Simulation summary

At the DFT-r2SCAN level, In4PtY5 (P4/mmm) shows a dNN(Y–Pt) of 3.00 angstrom and a dNN(Y–In) of 3.27 angstrom.
At the DFT-r2SCAN level, MgZn3S4 (P-43m) shows a bulk modulus B0 of 73 GPa.
At the DFT-r2SCAN level, Cu2Eu3P4Zn2 (P-3m1) shows a density of states at the Fermi energy of 0.26 per eV per atom.
At the DFT-r2SCAN level, Bi5Co5Nb4 (I-4) shows a splitting of the top two valence bands of 0.01 eV.
At the DFT-r2SCAN level, HfTi3 (P63/mmc) shows an elastic tensor component C11 of 185 GPa, an elastic tensor component C12 of 82.8 GPa, an elastic tensor component C13 of 74.5 GPa, an elastic tensor component C33 of 196 GPa and an elastic tensor component C44 of 52.2 GPa.
At the r2SCAN+U level, BaO6W2 (C2/m) shows an elastic tensor component C46 of 20.2 GPa.
According to r2SCAN+U, CeFeF6 (Fm-3m) has a saturation magnetisation μ_0M_s of 0.46 T.
At the r2SCAN+rVV10 level, C3H3CsN2O3S (P21/c) shows a V/N of 13.0 Å³/atom. Experimentally, it has a volume of 13.60 Å³/atom (298 K, diffraction).